First-principles data

1. orthorhombic Sn8AuNi in C222, +1% (001) biaxial strain: PBE volume 25.6 Å^3/atom
2. monoclinic Sn2Lu2O7 in C2/m: PBEsol directionally averaged hole effective mass (harmonic mean) 1.966 m₀, Voigt–Reuss–Hill shear modulus 36.71 GPa, Young's modulus (Voigt–Reuss–Hill average) 99.68 GPa, ν (Hill average) 0.357, longitudinal wave velocity of the polycrystalline aggregate 4.920 km s⁻¹
3. orthorhombic ordered HgS0.25Se0.5Te0.25 in Amm2: LDA incompressibility 55 GPa
4. trigonal AlGa2N3 in P3m1, P3m1 ordering, 33% unlike pairs: WC computed E_g 2.41 eV [measured: AlGa2N3 (alloy, P63mc): band gap 4.09 eV (film, photoluminescence peak)]
5. V2TaCrC4 in C2/m, on the lattice of V2TaMoC4: PBE electronic DOS in a window of about ±0.2 eV centered on the Fermi energy 0.461 states/eV per atom, spin polarization ratio near the Fermi energy -9.90 %, max. atomic spin moment m_s 1.527 μ_B
6. orthorhombic ordered Sn0.25Ge0.5Si0.25O2 in Pmmm, -0.75% (001) biaxial strain: PBE volume 9.9 Å^3/atom
7. Ta10Ge3Si3 in Fmm2, -1% uniaxial strain along [100]: PET-OMat-S (machine-learned potential) volume 16.4 Å^3/atom
8. ZnLaScO4 in I4mm: r2SCAN CBM effective mass 0.69 m₀